DFT results

orthorhombic Al₂FeHg₂Mn₃ in Fmmm by LDA (VWN) => D(E) averaged from about 0.2 eV below to about 0.2 eV above E_F 0.671 states/eV per atom, spin polarization around the Fermi energy -33.46 %, maximum local spin moment 2.729 μB
cubic Ti₂U in Fd3̄m by LDA => D(E) averaged from about 0.2 eV below to about 0.2 eV above E_F 2.103 states/eV per atom
monoclinic As₂AuSi₄ in C2/m by HSE06 => D(E) averaged from about 0.2 eV below to about 0.2 eV above E_F 0.237 states/eV per atom
rhombohedral Co₄Mn₃ in R3̄m by PBEsol => D(E) averaged from about 0.2 eV below to about 0.2 eV above E_F 1.619 states/eV per atom
NbS in P-6m2 by LDA (VWN) => D(E) averaged from about 0.2 eV below to about 0.2 eV above E_F 0.627 states/eV per atom, average v_F 5.612 10⁵ m/s
tetragonal CaCoNiPb₂ in P4₂/mmc by r2SCAN => D(E) averaged from about 0.2 eV below to about 0.2 eV above E_F 0.568 states/eV per atom, spin polarization around the Fermi energy -9.44 %, maximum local spin moment 1.667 μB
trigonal ordered Hf₀.₇₅Ti₀.₂₅P in P3m1 by r2SCAN => D(E) averaged from about 0.2 eV below to about 0.2 eV above E_F 0.291 states/eV per atom, total-energy difference E − E_P6̄m2 -0.75 meV/atom
rhombohedral AgPd₂Sn₄ in R3̄m by MS1 (remark: doubtful) => D(E) averaged from about 0.2 eV below to about 0.2 eV above E_F 0.347 states/eV per atom
tetragonal Ga₂InSe₄ in P4̄2m, +2.4% biaxial strain in the (100) plane, other dimensions held by LDA => D(E) averaged from about 0.2 eV below to about 0.2 eV above E_F 0.328 states/eV per atom
monoclinic Ni₂Si₂Zn in C2/m by PBEsol => D(E) averaged from about 0.2 eV below to about 0.2 eV above E_F 0.323 states/eV per atom, VRH shear modulus G 51.20 GPa, isotropic Young's modulus in the Voigt–Reuss–Hill (VRH) scheme 137.0 GPa, Hill-averaged Poisson ratio 0.338, isotropic aggregate V_P 5.958 km s⁻¹, isotropic aggregate V_S 2.946 km s⁻¹
trigonal GeHfS₂Te₂ in P3̄m1 by HSE06 => D(E) averaged from about 0.2 eV below to about 0.2 eV above E_F 0.202 states/eV per atom
cubic GeMn in Pm3̄m, on the lattice of MnSi by r2SCAN-L => D(E) averaged from about 0.2 eV below to about 0.2 eV above E_F 0.866 states/eV per atom, average v_F 3.199 10⁵ m/s, spin polarization around the Fermi energy -70.91 %, maximum local spin moment 0.872 μB; vs experiment: unstrained GeMn (B20 cubic, P213): ordered moment = 1.83 μB (for Mn, 10 K, neutron powder diffraction)
hexagonal HfN in P6₃/mmc, started as P63/mmc by HSE06 => D(E) averaged from about 0.2 eV below to about 0.2 eV above E_F 0.203 states/eV per atom
monoclinic Nb₇Ta₂ in C2/m, at 2 GPa by PBEsol => D(E) averaged from about 0.2 eV below to about 0.2 eV above E_F 1.398 states/eV per atom
orthorhombic La₂NiZn₃ in Pmm2 by PBEsol => D(E) averaged from about 0.2 eV below to about 0.2 eV above E_F 0.824 states/eV per atom
trigonal Al₂Cu₃PdZr₂ in P3m1 by r2SCAN+rVV10 => D(E) averaged from about 0.2 eV below to about 0.2 eV above E_F 0.365 states/eV per atom